According to hybrid DFT (HSE06), a random alloy of CaV0.5Al1.5O4 (Pnma) has a calculated band gap of 3.08 eV.

At the hybrid DFT (HSE06) level, a random substitutional alloy of Ca$_{4}$Ir$_{0.25}$Pd$_{0.75}$O$_{6}$ (R-3c) shows a calculated band gap of 1.62 eV.

At the hybrid DFT (HSE06) level, a random alloy of ZnGeAs0.75P1.25 (I-42d) shows a calculated band gap of 1.73 eV.

At the hybrid DFT (HSE06) level, a random substitutional alloy of (Sb$_{0.9585}$Cr$_{0.0415}$)$_{2}$S$_{3}$ (Pnma) shows a calculated band gap of 1.69 eV.

According to DFT (r2SCAN), YAG (Y3Al5O12) (Ia-3d) has a calculated band gap of 5.10 eV. Measurements on it find a band gap of 8.0 eV.

At the hybrid DFT (HSE06) level, a random substitutional alloy of GeSeTe (Te content 6.2%) (Pnma) shows a calculated band gap of 1.30 eV.

According to hybrid DFT (HSE06), a random alloy of LuNi0.5Mn0.5O3 (Pnma) has a calculated band gap of 1.65 eV. Measurements on undoped LuNi0.5Mn0.5O3 (P21/c) find a band gap of 1.56 eV (UV-visible absorption).

According to hybrid DFT (HSE06), a random substitutional alloy of HgMgTe (Hg content 74.3%) (F-43m) has a calculated band gap of 0.71 eV.

According to DFT (r2SCAN), cubic perovskite BaZrO$_{3}$ has a calculated band gap of 3.73 eV. Experimentally, it has a band gap of 5.3 eV (cubic perovskite).

According to r2SCAN+rVV10, BaSrRu2Si2 (P4mm) has a calculated band gap of 0.00 eV.

According to hybrid DFT (HSE06), a random substitutional alloy of Bi$_{2}$Te$_{2}$Se$_{0.867}$S$_{0.133}$ (R-3m) has a calculated band gap of 0.70 eV.

At the hybrid DFT (HSE06) level, a random substitutional alloy of MoSTe (P6$_{3}$/mmc) shows a calculated band gap of 1.33 eV.

At the hybrid DFT (HSE06) level, a random substitutional alloy of Bi$_{2}$S$_{1.875}$Se$_{1.125}$ (Pnma) shows a calculated band gap of 1.80 eV.

According to r2SCAN+rVV10, PdTeSe4 (C2/m) has a calculated band gap of 0.00 eV.

At the r2SCAN+U level, WMo2O6 (P42/mnm) shows a calculated band gap of 1.51 eV.

According to hybrid DFT (HSE06), a random substitutional alloy of Cu$_{2}$ZnSn$_{0.25}$Ge$_{0.75}$S$_{4}$ (I-4) has a calculated band gap of 1.72 eV.

According to hybrid DFT (HSE06), a random substitutional alloy of ZnSn(As$_{0.25}$P$_{0.75}$)$_{2}$ (I-42d) has a calculated band gap of 1.47 eV.

At the DFT (r2SCAN) level, UFeSi (Pnma) shows a calculated band gap of 0.00 eV.

At the DFT (r2SCAN) level, K2CrO4 (Pnma) shows a calculated band gap of 3.34 eV.

According to hybrid DFT (HSE06), a random substitutional alloy of (Sr$_{0.625}$Ca$_{0.375}$)$_{2}$SiO$_{4}$ (P2$_{1}$/c) has a calculated band gap of 6.35 eV.

According to r2SCAN+rVV10, SrPb$_{2}$O$_{2}$Cl$_{2}$ (C2/m) has a calculated band gap of 2.76 eV.

At the r2SCAN+rVV10 level, AgBiTe$_{2}$ (R-3m) shows a calculated band gap of 0.00 eV. In experiments on AgBiTe2 (rocksalt (B1), Fm-3m), the band gap is 0.3 eV.

According to hybrid DFT (HSE06), a random alloy of Bi1.75Cr0.25S3 (P1) (remark: The cell didn't keep the structure that is given, since its atoms moved up to 1.4 Å from their sites, so its values are those of a distorted form) has a calculated band gap of 1.71 eV.

According to r2SCAN+rVV10, PtSeS (C2/m) has a calculated band gap of 0.81 eV.